crystal  symmetry  case  lab value  theory  remark  result
tetragonal PdSiSn2Sr  I4mm, tetragonal  -  -  optB86b-vdW  -  E_form -0.6 eV/atom
monoclinic CdMg2Se4Zn  Cm, monoclinic  -  -  r²SCAN  -  ⟨ε∞⟩ 5.186; direction-averaged n(0) 2.277
B2 CoSc  -  -  -  LDA  -  net magnetization 0.0 μB per atom
LaScO3  P63/mmc  -  LaScO3 (Pnma): band gap 6.0 eV (onset of optical conductivity)  WC  -  theoretical energy band gap 3.3 eV
4H-Cu  P63/mmc  -  -  r²SCAN  without LO-TO splitting  maximum zone-center phonon frequency (no LO-TO splitting) 259 cm^-1
rhombohedral Hg2S3Te2Zn3  R3m, rhombohedral  -  -  r²SCAN  without LO-TO splitting  maximum zone-center phonon frequency (no LO-TO splitting) 322 cm^-1
rhombohedral AgGaZn2  R3m, rhombohedral  +3.38% shear strain between [1-100] and [11-20]  -  PBEsol  without LO-TO splitting  maximum zone-center phonon frequency (no LO-TO splitting) 209 cm^-1
trigonal AgAuIn2  P-3m1, trigonal  -  -  r²SCAN  -  average volume per atom 23 Å3/atom
hexagonal CsNaSe  P-6m2, hexagonal  -  -  vdW-DF-cx  -  theoretical lowest direct bandgap 1.766 eV
GaAl3N4  P-4m2  +2% biaxial strain in the (100) plane  -  PBEsol  without LO-TO splitting  maximum zone-center phonon frequency (no LO-TO splitting) 789 cm^-1
rhombohedral ILiMn2O6  R3, rhombohedral  -  -  r²SCAN+rVV10  -  average volume per atom 11 Å3/atom
tetragonal CInNiRh2  P4/mmm, tetragonal  -  -  HSE06  -  softest optical mode frequency at q = 0 (negative if unstable) 119.4 cm^-1
SrAlGaPo4  I222  -  -  HISS  without LO-TO splitting  maximum zone-center phonon frequency (no LO-TO splitting) 303 cm^-1
monoclinic Nb3O10V  Pm, monoclinic  -  -  r²SCAN+D3(BJ)  without LO-TO splitting  maximum zone-center phonon frequency (no LO-TO splitting) 999 cm^-1
tetragonal BiIn2Sb  I-42d, tetragonal  -  -  GAM  without LO-TO splitting  maximum zone-center phonon frequency (no LO-TO splitting) 144 cm^-1
rhombohedral Ge2MgPb2S5  R3m, rhombohedral  -  -  PBEsol  -  softest optical mode frequency at q = 0 (negative if unstable) 15.89 cm^-1